At the LMBJ level, ScAlN2 [R-3m] (+4.5% shear strain between [1-100] and [11-20]) shows a theoretical minimum vertical band gap of 3.350 eV.
According to rMS-RPBEl, monoclinic SnMg3SrN4 [Cm, No. 8] (ε_biax = +0.75% in the (001) plane) has a theoretical minimum vertical band gap of 1.035 eV.
According to M05, orthorhombic GaMg2PN4 [Pmn21, No. 31] (ε_biax = +0.8% in the (001) plane) has a theoretical minimum vertical band gap of 5.148 eV.
According to DD-r2SCANH, trigonal ZnCdMgO3 [P3m1, No. 156] (+1.5% strain along the [1-100] axis, no transverse cell relaxation) has a theoretical minimum vertical band gap of 2.272 eV.
According to LDA, tetragonal TlLi2NO4 [I-42m, No. 121] has a theoretical minimum vertical band gap of 2.994 eV.
In the lab, PbBr2 (Pnma) at ambient pressure shows a band gap of 4.1 eV (8 K, two-photon excitation spectroscopy). According to DD-r2SCANH, orthorhombic lead bromide (under 6 GPa) has a theoretical minimum vertical band gap of 4.463 eV.
According to DSH, rhombohedral Ga4In3P6As [R3m, No. 160] (ε_biax = -3% in the (0001) plane) has a theoretical minimum vertical band gap of 1.724 eV.
At the HSE06 level, rhombohedral AlGa4AsP4 [R3m, No. 160] shows a theoretical minimum vertical band gap of 2.199 eV and a m_h* (harmonic average over directions) of 0.249 m0.